Calculated properties

Cs3KH3Br (Pmmm) by PET-MAD-S 1.6 (machine-learned potential) => G_VRH 5.48 GPa, isotropic Young's modulus in the Voigt–Reuss–Hill (VRH) scheme 14.17 GPa, max. Γ phonon freq. (computed cell) 647.0 cm^-1, ν (Hill average) 0.293, polycrystalline P-wave velocity 2.502 km s⁻¹, transverse acoustic velocity vT in polycrystalline form 1.353 km s⁻¹
Hf2Ge (I4/mcm, no. 140), uniaxially strained by +1.5% along [100] by r2SCAN => computed energy band gap 0.00 eV; vs observed: unstrained Hf2Ge (I4/mcm): band gap = 0 eV (metallic, no gap)
CsRb2KH4 (Cmmm) by PBEsol (remark: without LO-TO splitting) => maximum zone-center phonon frequency (no LO-TO splitting) 731 cm^-1
LaIBr2 (Cmc2_1, no. 36) by HSE06+D3(BJ) (remark: without LO-TO splitting) => maximum zone-center phonon frequency (no LO-TO splitting) 169 cm^-1
Al5Cu3 (Fmm2, no. 42) by r2SCAN => density of states N(E) averaged over approximately EF ± 0.2 eV 0.306 states/eV per atom
CuCdGaS3 (Cm), -3% biaxial strain in the (001) plane by HSE06 => computed Eg (direct) 1.483 eV, energy relative to the unstrained structure 11.76 meV atom⁻¹, avg. in-plane stress (+ = tension) -3.036 GPa
Fe2Pt5Co (I4/mmm, no. 139) by PBEsol => compression modulus 249 GPa
MgZn5S6 (Pmm2) by PBEsol => compression modulus 75 GPa
ordered Sn0.5Si2Ge0.5C2 (Cm, no. 8) by HISS => density of states N(E) averaged over approximately EF ± 0.4 eV 0.049 states/eV per atom, mixing energy relative to SnSi4Ge5 and SnSi4C5 in the Imm2 structure 236.4 meV atom⁻¹
InPt2Hf (P4/mmm, no. 123) by r2SCAN => ΔHf -0.88 eV per atom
Hf2ScMgN (P4/mmm, no. 123) by r²SCAN+SOC => ΔHf -0.78 eV per atom
Zn3PbSe2Te2 (Amm2, no. 38), fixed PbCd3Se2Te2 cell by GW (G0W0 from HSE06) => computed energy band gap 1.88 eV
Zr4Mo4Al3Ga (Amm2), +1.2% biaxial strain in the (001) plane by PBEsol => density of states N(E) averaged over approximately EF ± 0.4 eV 0.533 states/eV per atom, avg. in-plane stress (+ = tension) 3.567 GPa
MoLuO4Br (P-1, no. 2), uniaxially strained by +1.6% along [001] by PET-OMAD-S (machine-learned potential) (remark: without LO-TO splitting) => maximum zone-center phonon frequency (no LO-TO splitting) 913 cm^-1
Ga5AlN4Sb2 (P3m1) by PBEsol => ΔHf -0.33 eV per atom
ordered Ga0.5Al0.5As (Pmm2, no. 25), fixed GaAlP2 cell by PBEsol => lowest zone-center optical phonon frequency (negative if imaginary) 53.70 cm^-1